{"formula": "B20 MnSi", "measured": "a = 4.558 Å (cubic B20, X-ray diffraction), density 5.9 g/cm³ (given as specific gravity)", "xc": "DFT (PBEsol)", "unit-cell edge length a [Å]": 4.483, "mass density [g/cc]": 6.119, "nearest-neighbor distance averaged over all atoms [Å]": 2.267, "shortest Mn–neighbor distance in the first coordination shell [Å]": 2.267, "maximum distance from Mn to its first-shell neighbors [Å]": 2.750}
{"formula": "In4AsN3", "sg": "#215", "xc": "DFT (PBE)", "unit-cell edge length a [Å]": 5.326, "mass density [g/cc]": 6.335, "nearest-neighbor distance averaged over all atoms [Å]": 2.279, "shortest N–neighbor distance in the first coordination shell [Å]": 2.244, "maximum distance from N to its first-shell neighbors [Å]": 2.244}
{"formula": "Hf3VAlSi3", "sg": "#6", "xc": "DFT (PBEsol)", "unit-cell edge length a [Å]": 5.200, "unit-cell edge length b [Å]": 3.720, "lattice constant c [Å]": 6.720, "mass density [g/cc]": 8.915, "nearest-neighbor distance averaged over all atoms [Å]": 2.534, "lattice angle β of the conventional cell [°]": 91.48}
{"formula": "KNbCl6", "sg": "#4", "xc": "PBE+D3(BJ)", "unit-cell edge length a [Å]": 6.729, "unit-cell edge length b [Å]": 10.25, "lattice constant c [Å]": 6.729, "mass density [g/cc]": 2.467, "nearest-neighbor distance averaged over all atoms [Å]": 2.474, "lattice angle β of the conventional cell [°]": 90.02}
{"formula": "PtNi3Si4", "sg": "Pm", "case": "at 2.5 GPa", "xc": "DFT (PBE)", "unit-cell edge length a [Å]": 5.254, "unit-cell edge length b [Å]": 3.420, "lattice constant c [Å]": 5.719, "mass density [g/cc]": 7.812, "nearest-neighbor distance averaged over all atoms [Å]": 2.313, "shortest Pt–neighbor distance in the first coordination shell [Å]": 2.380}
{"formula": "SrHfO3", "sg": "#63", "case": "ε_[100] = +1%, uniaxial", "measured": "unstrained SrHfO3 (orthorhombic perovskite, Pnma): density 7.6 g/cm³", "xc": "DFT (PBE)", "unit-cell edge length a [Å]": 8.260, "unit-cell edge length b [Å]": 8.249, "lattice constant c [Å]": 8.212, "mass density [g/cc]": 7.457, "nearest-neighbor distance averaged over all atoms [Å]": 2.198, "shortest O–neighbor distance in the first coordination shell [Å]": 2.081}
{"formula": "Sn3Zn3As4", "sg": "#111", "case": "at 2 gigapascals", "xc": "DFT (PBE)", "unit-cell edge length a [Å]": 6.370, "lattice constant c [Å]": 6.296, "mass density [g/cc]": 5.537, "nearest-neighbor distance averaged over all atoms [Å]": 2.677, "shortest Zn–neighbor distance in the first coordination shell [Å]": 2.558, "maximum distance from Zn to its first-shell neighbors [Å]": 2.602}
{"formula": "Li2HfWO6", "sg": "R3", "xc": "DFT (PBE)", "unit-cell edge length a [Å]": 5.207, "lattice constant c [Å]": 13.94, "mass density [g/cc]": 7.186, "nearest-neighbor distance averaged over all atoms [Å]": 1.966, "shortest O–neighbor distance in the first coordination shell [Å]": 1.884, "maximum distance from O to its first-shell neighbors [Å]": 2.379}